crystal	space group	system	expt.	theory	remark	atomic volume [Å3/atom]
Y₂AsTe₂S	P3̄m1	-	-	SevenNet-0 (machine-learned potential)	doubtful: it relaxed to a cell whose proportions differ from the given one's by over 8%	26.2
Ge₂SiC	R3m	-	-	LDA	-	15.9
NiAs-type TiS	-	-	volume = 15.18 Å³/atom (diffraction)	PBEsol	-	14.3
tetragonal double perovskite Sr₂CdWO₆	-	pressurized to 10 GPa	-	PBE	-	13.2
Pt₂GeSi	Pmn2₁	biaxially strained by +2% in the (010) plane	-	SevenNet-l3i5 (machine-learned potential)	-	16.4
RuNiGe4	R-3m	+3% biaxial strain in the (11-20) plane	-	PBE	-	17.1
InBi	Pmmn	-	InBi (P4/nmm): volume = 29.88 Å³/atom (diffraction)	PBEsol	-	29.0
W₁₂TaMo	P1̄	-	-	PBEsol	-	15.8
W2Mo3	R-3m	-	-	PET-OMAD-S (machine-learned potential)	-	15.9
WReO₆	P4/mmm	pressurized to 8 GPa	-	PBEsol	-	13.2
Sn₂GeSi₃N₈	Pm	biaxially strained by +1.5% in the (001) plane	-	PET-OMat-S (machine-learned potential)	-	13.0
BiAs	R3m	-	-	r²SCAN+rVV10	-	28.0
Sr₂FeO₃Cl	P4/nmm	ferromagnetic (100) planes stacked antiferromagnetically	Sr2FeO3Cl (P4/nmm): volume = 15.72 Å³/atom (diffraction)	PBEsol	-	15.4
Zn₇S₅Se₂	I4̄m2	-	-	PET-MAD-S 1.6+D3(BJ) (machine-learned potential)	-	20.1
In4Ga3N3Sb4	Cm	at 1.5 GPa	-	PET-MAD-S 1.6 (machine-learned potential)	-	22.3
Mg₃Zn₅SSe₇	Pm	biaxially strained by +1.5% in the (010) plane	-	PET-OMat-S (machine-learned potential)	-	24.8
Co₂PAs₂Cl	P2₁	-	-	SevenNet-0 (machine-learned potential)	-	15.0
CdSiO₃	Cm	-	CdSiO3 (P21/c): volume = 12.62 Å³/atom (293 K, diffraction)	MACE-MPA-0 (machine-learned potential)	-	12.5
HgCdTe₂	R3m	-	-	PBEsol	-	34.3
clinoenstatite (MgSiO₃)	-	biaxially strained by +1.6% in the (010) plane	unstrained MgSiO3 (P21/c): volume = 10.61 Å³/atom (diffraction)	PBEsol	-	10.7
GeSi₄	Cm	biaxially strained by -1% in the (100) plane	-	PBE	-	20.8
WMoO₆	P4mm	-	-	PBEsol	-	14.0
wurtzite AlSb	-	-	AlSb (F-43m): volume = 28.86 Å³/atom (diffraction)	MACE-MPA-0+D3(BJ) (machine-learned potential)	-	28.9
MnCoSb₂As₂	Pm	pressurized to 4 GPa	-	LDA	-	16.8